{"formula": "Al2CS", "sg": "I-42d, #122", "case": "(110) surface plane, 10.6 Å film", "xc": "r2SCAN meta-GGA", "conduction band minimum below the vacuum level [eV]": 3.6}
{"formula": "SrLaCoH6", "sg": "F-43m, #216", "case": "(110) surface plane, 7.7 Å film", "xc": "rMS-RPBEl", "remark": "doubtful", "net magnetic moment μ [Bohr magnetons per atom]": 0.2}
{"formula": "Ni3Fe", "sg": "P4/mmm, #123", "xc": "DFT (PBEsol)", "density of states within about 0.4 eV of the Fermi energy [states/eV per atom]": 1.248, "spin polarization near E_F [%]": -45.57, "largest single-site spin moment (m_max) [μ_B]": 2.576, "observed": "Ni3Fe (phase not stated): ordered moment 2.91 μB (for Fe)"}
{"formula": "AsNbO4", "sg": "Pc, #7", "case": "neutral vacant O site (Va_O) (site 2 of 4), 24-atom cell, from the pure elements", "xc": "r2SCAN meta-GGA", "defect formation enthalpy ΔH_f [eV]": 4.6}
{"formula": "Rb3CrH6", "sg": "Fm-3m", "xc": "SevenNet-0 (machine-learned potential)", "G_Hill [GPa]": 12.37, "VRH-averaged elastic modulus E [GPa]": 30.17, "elastic stiffness coefficient c11 [GPa]": 40.56, "elastic stiffness coefficient c12 [GPa]": 6.63, "elastic stiffness coefficient c44 [GPa]": 9.99, "ν_H": 0.220}
{"formula": "Sr2IrN2", "sg": "I4/mmm, #139", "case": "(001) surface plane, 18.6 Å film", "xc": "HSEsol", "density of states within about 0.2 eV of the Fermi energy [states/eV per atom]": 0.587}
{"formula": "GaAl4PSb4", "sg": "Imm2, #44", "case": "(100) surface plane, 6.4 Å film", "xc": "r2SCAN meta-GGA", "conduction band minimum below the vacuum level [eV]": 4.9}
{"formula": "BaAg2SnS2Se2", "sg": "C2, #5", "case": "(100) surface plane, 12.3 Å film", "xc": "HSE06 hybrid DFT", "ionisation energy [eV]": 5.5}
{"formula": "AuAl", "sg": "Pnma", "case": "Fe substituting for Au, 12.5% Fe", "xc": "HSE06 hybrid DFT", "remark": "doubtful: it relaxed to a cell whose proportions differ from the given one's by over 8%", "density of states within about 0.4 eV of the Fermi energy [states/eV per atom]": 0.183, "spin polarization near E_F [%]": -8.88, "net spin magnetisation per cell [μ_B]": 2.816, "largest single-site spin moment (m_max) [μ_B]": 2.953}
{"formula": "Ti4SiC2S", "sg": "P-6m2", "case": "neutral S vacancy, 32-atom cell, from the pure elements", "xc": "DFT (PBEsol)", "defect formation enthalpy ΔH_f [eV]": 3.7}
{"formula": "BiSeBr (bismuth selenobromide)", "case": "neutral vacant Bi site (Va_Bi) in a sheet, 36-atom cell, from the pure elements", "xc": "PET-OMat-S (machine-learned potential)", "defect formation enthalpy ΔH_f [eV]": 4.0}
{"formula": "MgSc3Au2", "sg": "P4/mmm", "case": "(101) surface, 13.0 Å film", "xc": "HSE06 hybrid DFT", "work function Φ [eV]": 3.6}
{"formula": "VCr3", "sg": "P4/mmm, #123", "case": "Mo atom occupying a vanadium lattice site (Mo_V), 1 in 8", "xc": "HSEsol", "density of states within about 0.4 eV of the Fermi energy [states/eV per atom]": 0.416}
{"formula": "Sr6AlGa3As8", "sg": "P1, #1", "xc": "r2SCAN meta-GGA", "computed energy band gap [eV]": 1.2}
{"formula": "MnFePd3Ni3", "sg": "P4mm, #99", "xc": "r2SCAN meta-GGA", "a-axis length [Å]": 3.758, "c-axis lattice parameter [Å]": 7.283}
{"formula": "TiMo7", "sg": "P4/mmm, #123", "xc": "DFT-LDA", "density of states within about 0.4 eV of the Fermi energy [states/eV per atom]": 0.545}
{"formula": "Ca3PBrCl2", "sg": "P4/mmm, #123", "xc": "PET-OMAD-S (machine-learned potential)", "formation energy [eV per atom]": -2.0}
{"formula": "Pd3CuZn", "sg": "Cmcm, #63", "case": "(110) surface plane, 7.9 Å film", "xc": "r2SCAN+SOC", "work function Φ [eV]": 4.6}
{"formula": "NbSe2Cl2", "sg": "P-1", "case": "sheet, 1 layer", "xc": "HSE12", "conduction-band effective mass [m0]": 1.32}
{"formula": "scheelite-type yttrium orthovanadate", "case": "Ni atom occupying a vanadium lattice site (Ni_V), 25% Ni", "xc": "DFT (PBEsol)", "remark": "doubtful: two programs disagree under PBEsol", "computed largest energy gap near the Fermi level [eV]": 0.927, "observed": "undoped YVO4 (I41/amd): band gap 3.8 eV"}
{"formula": "TiIr2", "sg": "C2/m, #12", "case": "Pt atom occupying an Ir lattice site (Pt_Ir) (next to 7 Ir and 5 Ti), 1 in 24", "xc": "r2SCAN+rVV10", "density of states within about 0.4 eV of the Fermi energy [states/eV per atom]": 0.555}
{"formula": "Sc6AlGaO", "sg": "F-43m", "xc": "r2SCAN meta-GGA", "aggregate shear-wave velocity V_S [km/s]": 3.595, "θ_D from elastic constants [K]": 447.1}
{"formula": "In2TeSe", "sg": "P-3m1", "xc": "rMS-RPBEl", "hole effective mass (harmonic mean over directions) [m0]": 0.157}
{"formula": "rhombohedral Ba2BiTaO6", "case": "Ga atom occupying a Bi lattice site (Ga_Bi), 1 in 4", "xc": "HSE06 hybrid DFT", "computed largest energy gap near the Fermi level [eV]": 3.299, "computed HOMO-LUMO energy gap ΔE_HL [eV]": 3.299, "observed": "Ba2BiTaO6 (R-3): band gap 3.2 eV (film, 40 nm, optical absorption)"}